In the lab, RhGa3 (P42/mnm) shows a formation enthalpy of -179.6 kJ/mol (powder, high-temperature direct synthesis calorimetry). r2SCANh predicts that tetragonal RhGa$_3$ intermetallic (P4$_2$/mnm) has a formation enthalpy of -0.51 eV per atom. Experiment gives Sb2O5 (C2/c) a formation enthalpy of -971.9 kJ/mol, or -1.439 eV/atom (298 K, Barin thermochemical tables). PET-OMat (a learned potential that was trained on PBE), at its own relaxed structure and not DFT's gives monoclinic Sb$_2$O$_5$ (C2/c) a formation enthalpy of -1.24 eV per atom.